We ran PBE on ordered In0.5Al1.5O3 in R3 and found that its bulk modulus is 200 GPa.
When ordered TiCoSb0.25As0.75 in P-43m is calculated with PBEsol, the bulk modulus is 172 GPa.
When PdNiSi2 in P21 is calculated with PET-OMat-S (machine-learned potential), the bulk modulus is 157 GPa.
We ran PET-OMat-S (machine-learned potential) on AlCN2Ti4 in P3m1 and found that its bulk modulus is 183 GPa.
We ran PET-OMat-S (machine-learned potential) on WCrO6 in Imma (remark: doubtful: it relaxed to a cell whose proportions differ from the given one's by over 8%) and found that its bulk modulus is 38 GPa.
When chalcopyrite ZnSiP2 in I-42d is calculated with LDA, the bulk modulus is 99 GPa. Experimentally, it has a bulk modulus of 97.5 GPa (powder).
When GeO7Sc2Si in Cm is calculated with SevenNet-0+D3(BJ) (machine-learned potential), the bulk modulus is 140 GPa.
When rock-salt LiCl in Fm-3m is calculated with LDA, the bulk modulus is 41 GPa. In the lab, it shows a bulk modulus of 31.68 GPa (rock salt, 295 K, adiabatic, ultrasonic pulse).
When B2Ga2P3Sb in Fmm2 is calculated with PET-OMat-S (machine-learned potential), the bulk modulus is 95 GPa.
When ZrSnSiGeO8 in Pmmm is calculated with SevenNet-0 (machine-learned potential), the bulk modulus is 207 GPa.
When AsGa3In3P2Sb3 in Pm is calculated with SevenNet-0 (machine-learned potential), the bulk modulus is 44 GPa.
We ran PBE on Hg3SSe3Te2Zn3 in P31m and found that its bulk modulus is 45 GPa.
When Cd3S2Se3TeZn3 in Cm is calculated with PET-OMat-S (machine-learned potential), the bulk modulus is 49 GPa.
We ran PET-OMAD-S (machine-learned potential) on Al3As2P in I-4m2 and found that its bulk modulus is 72 GPa.
We ran PBE+D4 on ordered Al0.5In0.5P in P-4m2 and found that its bulk modulus is 77 GPa.
When ordered CoNiGe0.5Si1.5 in Pm is calculated with GFN1-xTB (tight binding), the bulk modulus is 133 GPa.
We ran PBEsol on intermetallic Ti6GaAl5 in C2/m and found that its bulk modulus is 122 GPa.
We ran PET-OMat-S+D3(BJ) (machine-learned potential) on ordered K0.6Na0.4Cl in Immm and found that its bulk modulus is 21 GPa.
We ran PET-MAD-S 1.6+D3(BJ) (machine-learned potential) on ordered In0.25Ga0.75Sb in P-43m and found that its bulk modulus is 48 GPa.
We ran PET-OMAD-S+D3(BJ) (machine-learned potential) on BiI2SbSe2 in Pmc2_1 and found that its bulk modulus is 31 GPa.
When ordered Hg0.75Zn0.25Se0.5Te0.5 in Cm is calculated with PBEsol, the bulk modulus is 48 GPa.
When the palladium platinum germanide PdPt5Ge3 in Amm2 is calculated with PET-OMAD-S (machine-learned potential), the bulk modulus is 195 GPa.
We ran r2SCAN+rVV10 on Au in Fm-3m and found that its bulk modulus is 168 GPa. Experimentally, it has a bulk modulus of 167 GPa (fcc, commercial purity).
We ran PBEsol on ordered InP0.25Sb0.75 in Pmm2 and found that its bulk modulus is 47 GPa.
We ran PET-OMat-S (machine-learned potential) on intermetallic MnFeCo in P3m1 and found that its bulk modulus is 190 GPa.
We ran Stillinger-Weber (force field) on Cd5HgSe3Te3 in Cm and found that its bulk modulus is 47 GPa.
We ran PBEsol on C4MoSi3 in P3m1 and found that its bulk modulus is 224 GPa.
When MgSiO3 in C2/m is calculated with PBEsol, the bulk modulus is 137 GPa. When MgSiO3 (perovskite, Pnma) is measured, the bulk modulus is 261 GPa (powder, 300 K, Birch-Murnaghan fit to XRD P-V-T data).
We ran MACE-MPA-0 (machine-learned potential) on In2Ga3AlAsP5 in Cm and found that its bulk modulus is 75 GPa.
When Cd2HgSeTe2 in P3m1 is calculated with PET-OMat-S (machine-learned potential), the bulk modulus is 37 GPa.
We ran PBE on the beryllium zinc oxide BeZn3O4 in Cm and found that its bulk modulus is 137 GPa.
We ran PET-MAD-S 1.6 (machine-learned potential) on TaNbP2 in Imm2 and found that its bulk modulus is 170 GPa.